PBEsol, at 300 K with vibrations run on orthorhombic Pd2Ga (space group Pnma, #62) finished: volume at 300 K with vibrations by PBEsol = 14.48 Å³ per atom [measured: volume = 14.43 Å³/atom (295 K, diffraction)]